DFT results

Crystal & Symmetry & System & Theory & Theoretical smallest direct gap [eV] & observed \\
\hline
kawazulite (Bi2SeTe2) & - & - & r2SCAN+D3(BJ) & 0.522 & band gap 0.29 eV (maximum of Bi2Te3-Bi2Se3 alloy series, near this composition) \\
SnGeSi2O8 & Imm2 & - & LDA & 2.576 & - \\
ordered CuIn0.5Al0.5O2 & C2/m, no. 12 & - & PBE0 & 3.202 & - \\
ordered In0.25Sc0.5Al0.25N & I-4m2, no. 119 & - & PBE & 1.604 & - \\
K6ZnS4 & P63mc & - & HSE06@PBE & 2.992 & - \\
Al7P4As2Sb & P1, no. 1 & on the lattice of Ga7P4As2Sb & PBE0 & 1.991 & - \\
NaCl-type silver chloride & - & +0.8% biaxial strain in the (111) plane & B3LYP & 4.889 & unstrained AgCl (Fm-3m): smallest direct gap 5.1 eV (roughly, at an unstated temperature, from the absorption edge) \\
beta-MoSi2 & P6222 & - & HSE06 & 1.124 & - \\